{"formula": "α-PbO2-type MgH₂", "case": "neutral Va_Mg, hydrogen-rich, 24 atoms/cell", "xc": "revTPSS", "remark": "doubtful: it includes the strain energy of another functional's geometry", "formation energy [eV]": 2.2}
{"formula": "In2TeS", "case": "sheet", "xc": "hybrid DFT (HSE06)", "theoretical energy gap [eV]": 2.1}
{"formula": "GeSe", "case": "freestanding sheet", "xc": "DFT (r2SCAN)", "hole effective mass (harmonic mean over directions) [m_e]": 0.182}
{"formula": "ZrGeO4", "sg": "I41/a", "xc": "DFT-PBEsol", "unit cell dimension a [Å]": 4.868, "c lattice constant [Å]": 10.54, "mass per unit volume [g/cm3]": 6.059, "average nearest-neighbor distance [Å]": 1.840, "minimum nearest-neighbour distance [Å]": 1.781, "measured": "a = 4.87, c = 10.57 Å (scheelite type)"}
{"formula": "guanajuatite (Bi₂Se₃)", "case": "freestanding sheet, number of layers: 2", "xc": "HSE06@PBE", "theoretical energy gap [eV]": 1.5, "measured": "Bi2Se3 (tetradymite-type layered, R-3m): optical gap = 0.58 eV (few layers, film, 4 layers, optical absorption)"}
{"formula": "hexagonal TiMoSe₄", "sg": "No. 187", "case": "neutral Va_Mo, cell size N_atoms = 24", "xc": "optB88-vdW", "near-Fermi-level density of states (DOS, window half-width ≈ 0.4 eV) [states/eV per atom]": 0.604}
{"formula": "ScAl2GaO6", "sg": "Cm", "xc": "DFT-PBEsol", "average distance from Ga to its 4 nearest neighbors [Å]": 1.958, "average distance from Al to its 4 nearest neighbors [Å]": 1.883}
{"formula": "trigonal TaWS₂Se₂", "sg": "No. 156", "case": "neutral Va_Ta, cell size N_atoms = 24", "xc": "optB88-vdW", "near-Fermi-level density of states (DOS, window half-width ≈ 0.4 eV) [states/eV per atom]": 0.259}
{"formula": "monoclinic Ge₄Si", "sg": "No. 12", "xc": "DFT-PBE", "theoretical minimum direct band gap [eV]": 0.261, "measured": "Si0.2Ge0.8 (hexagonal (lonsdaleite, 2H) random alloy, P63/mmc): band gap = 0.57 eV (nanostructure, 4 K, photoluminescence)"}
{"formula": "rhombohedral W₂CTa", "sg": "No. 166", "xc": "DFT-PBE", "near-Fermi-level density of states (DOS, window half-width ≈ 0.4 eV) [states/eV per atom]": 0.572}
{"formula": "orthorhombic AlIn₃As₂Sb₂", "sg": "No. 42", "xc": "PET-OMAD-S+D3(BJ) (machine-learned potential)", "volume [Å3/atom]": 29}
{"formula": "tetragonal Sn₂Ge₅Si", "sg": "No. 82", "case": "Al_Si, 1-in-4 replacement", "xc": "DFT-PBEsol", "unit cell dimension a [Å]": 5.867, "c lattice constant [Å]": 11.74, "average bond length at the dopant site (4 nearest neighbors) [Å]": 2.470, "relative change in mean atomic volume [%]": 0.529}
{"formula": "monoclinic Pb₃Ti₂SnO₉", "sg": "No. 6", "case": "neutral Va_O (site 5 of 9), 30-atom supercell, referenced to the pure elements", "xc": "DFT-PBEsol", "formation energy [eV]": 4.9}
{"formula": "InGaN2", "sg": "Cm", "case": "(010) surface, 15.1 Å film", "xc": "HSE06@PBE", "theoretical minimum direct band gap [eV]": 1.783, "measured": "In0.5Ga0.5N (alloy, wurtzite, P63mc): band gap = 1.75 eV (film, 295 K, optical absorption)"}
{"formula": "ZrTa3C4", "sg": "Pm-3m", "case": "neutral C vacancy (next to 4 Ta and 2 Zr), 32-atom cell", "xc": "DFT-PBEsol", "near-Fermi-level density of states (DOS, window half-width ≈ 0.4 eV) [states/eV per atom]": 0.308}
{"formula": "rhombohedral Zr₃Si₃N₈", "sg": "No. 146", "xc": "DFT-PBEsol", "unit cell dimension a [Å]": 9.181, "c lattice constant [Å]": 6.699}
{"formula": "monoclinic W₂Se₃Te", "sg": "No. 8", "case": "neutral Te_W (site 2 of 3), 24-atom supercell, referenced to the pure elements", "xc": "rVV10", "formation energy [eV]": 3.8}
{"formula": "C15 NbCr₂", "sg": "No. 227", "case": "neutral Va_Nb, cell size N_atoms = 24", "xc": "DFT-PBE", "remark": "doubtful", "near-Fermi-level density of states (DOS, window half-width ≈ 0.4 eV) [states/eV per atom]": 0.942}
{"formula": "Heusler Co₂MnGa", "xc": "MACE-MPA-0 (machine-learned potential)", "volume [Å3/atom]": 12}
{"formula": "monoclinic Al₄P₃As", "sg": "No. 8", "case": "neutral As_Al (site 1 of 4), 48-atom supercell, referenced to the pure elements", "xc": "AM05", "remark": "doubtful: it includes the strain energy of another functional's geometry", "formation energy [eV]": 2.4}
{"formula": "GeSi3O8", "sg": "Cmmm", "case": "Al substituting for Si (site 2 of 2), 1 in 6", "xc": "DFT (r2SCAN)", "unit cell dimension a [Å]": 6.029, "lattice parameter b [Å]": 6.024, "c lattice constant [Å]": 5.493, "average bond length at the dopant site (6 nearest neighbors) [Å]": 1.866, "relative change in mean atomic volume [%]": 1.776}
{"formula": "hexagonal Mo₃NbS₈", "sg": "No. 187", "case": "P_S (site 4 of 4), 4.17% P substitution", "xc": "PBE+D3(BJ)", "remark": "doubtful", "near-Fermi-level density of states (DOS, window half-width ≈ 0.4 eV) [states/eV per atom]": 0.269}
{"formula": "Zr2Ga", "sg": "I4/mcm", "case": "Ge substituting for Ga, 25% Ge", "xc": "SCAN", "near-Fermi-level density of states (DOS, window half-width ≈ 0.4 eV) [states/eV per atom]": 0.834}
{"formula": "CoAl6", "sg": "I4/mmm", "case": "(100) surface, 4.2 Å film", "xc": "DFT-PBEsol", "average nearest-neighbor distance [Å]": 2.620, "film thickness t from the outermost nuclear positions [Å]": 2.807, "minimum nearest-neighbour distance [Å]": 2.245}